DFT results

Within PET-MAD-S 1.6+D3(BJ) (machine-learned potential), ZnPInS4 (Imma) is found to have a volume of 19.8 Å3/atom. Within PET-OMAD-S (machine-learned potential), shcherbinaite (vanadium(V) oxide) (under biaxial strain of -3% in the (100) plane) is found to have a volume of 12.3 Å3/atom. When unstrained V2O5 (Pmmn) is measured, the volume is 12.80 Å³/atom (292 K, diffraction). NiAlH6 (R-3) was studied in PBEsol, where its volume equals 7.2 Å3/atom. Within r²SCAN, RbScTe2 (P6_3/mmc) (under biaxial strain of +0.8% in the (0001) plane) is found to have a volume of 34.7 Å3/atom. Within PET-MAD-S 1.6 (machine-learned potential), AgSeF6 (Fm-3m) is found to have a volume of 18.0 Å3/atom. ZnBiI (Cmcm) was studied in rVV10, where its volume equals 37.0 Å3/atom. SrSF (C2/m) was studied in r²SCAN, where its volume equals 19.6 Å3/atom. HfPtAg (I4mm) was studied in PBEsol, where its volume equals 17.3 Å3/atom. Within PET-OMAD-S (machine-learned potential), InGaTe (P3m1) (-2% uniaxial strain along [0001]) is found to have a volume of 26.3 Å3/atom. Within AM05, TaNbVW (F-43m) is found to have a volume of 15.9 Å3/atom. CsKRb2Mg4Sb4 (I4mm) was studied in r²SCAN, where its volume equals 34.4 Å3/atom. Sn3GeO8 (P-4m2) (2.5 GPa) was studied in HSE12s, where its volume equals 12.3 Å3/atom.